Simulation summary

GaIn2BN4 (space group Cm), at 4 GPa | PET-OMAD-S (machine-learned potential) | atomic volume: 11.6 Å³ per atom
Ba2BiNbO6 (space group P4/mmm), at 1.5 GPa | GGA-PBE | mean density of states in a window of roughly ±0.2 eV centred on E_F: 0.119 states/eV per atom
Sn3Si5 (space group Cm) | GGA-PBEsol | mean density of states in a window of roughly ±0.2 eV centred on E_F: 0.148 states/eV per atom
SiGe (space group P3m1), biaxially strained by +3% in the (11-20) plane | GGA-PBEsol (remark: doubtful) | energy relative to the unstrained structure: 20.89 meV atom⁻¹
Ni2AuSn (space group Cmcm), biaxially strained by +2.4% in the (001) plane | GGA-PBEsol | atomic volume: 14.6 Å³ per atom
ZrLiPb2 (space group P4/nmm) | PET-MAD-S 1.6 (machine-learned potential) | bulk modulus B_0: 58 GPa
Hf3N2O3 (space group Cmcm), at 2 GPa | rSCAN | hole conductivity effective mass (directional harmonic mean): 0.983 m_e
InSe (indium monoselenide) (space group I4/mcm) | LAK | atomic volume: 31.1 Å³ per atom
CuSb2GaTe5 (space group P3m1), biaxially strained by +2.4% in the (0001) plane | PBE+D3(BJ) | out-of-plane strain ε_⊥ for the (0001) orientation: -2.714 %
SrZrN2 (space group R-3m), -2.4% biaxial strain in the (0001) plane, other dimensions held | DFT-LDA | average nearest-neighbor distance: 2.294 Å | shortest N–X distance (X in the first shell): 2.209 Å | distance from N to its farthest first-shell neighbor: 2.209 Å
FeOCl-type zirconium nitride bromide, in the ZrNI lattice | vdW-DF2 | hole conductivity effective mass (directional harmonic mean): 0.971 m_e
N-phase sodium niobium oxide | HSE06@PBE | calculated E_gap: 4.78 eV; vs experimental value: NaNbO3 (Pbcm): band gap 3.78 eV (295 K, spectroscopic ellipsometry)